DFT results

ordered ZnYCuAs1.5P0.5 (No. 8) by GAM (remark: without LO-TO splitting) -> highest Γ-point phonon frequency 258 cm^-1
strontium tantalum nitride (SrTaN2) (No. 166), same cell size and shape as CaTaN2 by PBEsol (remark: without LO-TO splitting) -> highest Γ-point phonon frequency 668 cm^-1
L12 Fe3Ge by PBEsol (remark: without LO-TO splitting) -> highest Γ-point phonon frequency 287 cm^-1
ordered CuAlS0.5Se1.5 (No. 5) by PBEsol (remark: without LO-TO splitting) -> highest Γ-point phonon frequency 405 cm^-1
K6OTe2 (Fm-3m) by SevenNet-l3i5 (machine-learned potential) (remark: without LO-TO splitting) -> highest Γ-point phonon frequency 270 cm^-1
BaMn2Bi2 intermetallic (No. 164) by r²SCAN (remark: not the ground state; without LO-TO splitting) -> highest Γ-point phonon frequency 164 cm^-1
SrB2PtO6 (No. 148), biaxial ε_∥ = +1%, (11-20) plane by PBEsol (remark: without LO-TO splitting) -> highest Γ-point phonon frequency 1261 cm^-1
NaS (sodium disulfide) (No. 12) by PBEsol (remark: without LO-TO splitting) -> highest Γ-point phonon frequency 470 cm^-1 [measured: NaS (P63/mmc): highest zone-centre phonon 450 cm⁻¹ (powder, Raman)]
Sc2Ru2Al intermetallic (No. 71) by MACE-MPA-0 (machine-learned potential) (remark: without LO-TO splitting) -> highest Γ-point phonon frequency 353 cm^-1
cesium zinc fluoride (Cs3ZnF6) (No. 2) by r²SCAN (remark: without LO-TO splitting) -> highest Γ-point phonon frequency 432 cm^-1
SiGe4C (No. 156) by LDA (remark: without LO-TO splitting) -> highest Γ-point phonon frequency 653 cm^-1
ordered EuGa0.5Al0.5 (No. 160) by rVV10 (remark: without LO-TO splitting) -> highest Γ-point phonon frequency 284 cm^-1
cobalt aluminum boride (Co3Al2B2) (No. 65) by r²SCAN (remark: without LO-TO splitting) -> highest Γ-point phonon frequency 887 cm^-1
SrLa2S2H4 (No. 139), same cell size and shape as SrAc2S2H4 by HSE06 (remark: without LO-TO splitting) -> highest Γ-point phonon frequency 983 cm^-1
T′-lanthanum cuprate (No. 139), biaxial ε_∥ = +2%, (110) plane by HISS (remark: without LO-TO splitting) -> highest Γ-point phonon frequency 508 cm^-1 [measured: unstrained La2CuO4 (Cmce): highest zone-centre phonon 684 cm⁻¹ (10 K, infrared reflectance with Kramers-Kronig analysis)]
CrAu3 intermetallic (No. 221) by vdW-DF2 (remark: without LO-TO splitting) -> highest Γ-point phonon frequency 143 cm^-1
titanium arsenide (Ti3As4) (No. 220) by PBEsol (remark: without LO-TO splitting) -> highest Γ-point phonon frequency 255 cm^-1
Cd2SiO4 (cadmium orthosilicate) (No. 122) by r²SCAN (remark: without LO-TO splitting) -> highest Γ-point phonon frequency 914 cm^-1
ordered Cd0.25Zn0.25Hg0.5S0.25Te0.75 (No. 38), -2.4% (001) biaxial strain, out-of-plane dimension fixed by Stillinger-Weber (force field) (remark: without LO-TO splitting) -> highest Γ-point phonon frequency 356 cm^-1
ordered Cs0.5Rb0.5GeF3 (No. 6), same cell size and shape as CsKGe2F6 by PBEsol (remark: without LO-TO splitting) -> highest Γ-point phonon frequency 543 cm^-1
PdPtAgAl intermetallic (No. 139), same cell size and shape as PdPtAgGa by HSE06 (remark: without LO-TO splitting) -> highest Γ-point phonon frequency 337 cm^-1
lithium sulfide (LiS8) (No. 2) by rVV10 (remark: without LO-TO splitting) -> highest Γ-point phonon frequency 665 cm^-1
Mg2Y2AgAu3 (I4mm) by PET-MAD-S 1.6 (machine-learned potential) (remark: without LO-TO splitting) -> highest Γ-point phonon frequency 231 cm^-1
ScAlIn (F-43m) by HSE12s (remark: without LO-TO splitting) -> highest Γ-point phonon frequency 301 cm^-1